Simulation summary

[DFT (r2SCAN)] diamond cubic Si in Fd-3m: theoretical smallest direct gap = 2.756 eV [experiment: smallest direct gap = 3.4 eV (300 K)]
[GW (G0W0 from PBE)] Mg2ZnO3 in P-3m1, trigonal, +1.2% equibiaxial strain in (0001): theoretical smallest direct gap = 5.498 eV
[DFT-PBEsol] KInSe2 in I-42d, tetragonal: theoretical smallest direct gap = 1.319 eV [experiment: KInSe2 (C2/c): band gap = 2.71 eV (film, UV/visible spectroscopy)]
[HSE06@PBE] Li2HfMoO6 in R3, -1.5% uniaxial strain along [0001]: theoretical smallest direct gap = 4.473 eV
[DFT (LDA)] W4S7Te in Cm, monoclinic, uniaxial strain ε = +0.8% along [100]: theoretical smallest direct gap = 1.469 eV
[B3PW91] SnSSe in P21/m, +1.6% biaxial strain in the (100) plane: theoretical smallest direct gap = 1.970 eV
[PBE0] rock-salt calcia: theoretical smallest direct gap = 6.890 eV [experiment: smallest direct gap = 7.08 eV (assigned to Γ though others put the least direct gap at X, at an unstated temperature)]
[DFT-PBEsol] La2YAl3O9 in Cmmm, orthorhombic, +0.8% equibiaxial strain in (001): theoretical smallest direct gap = 3.318 eV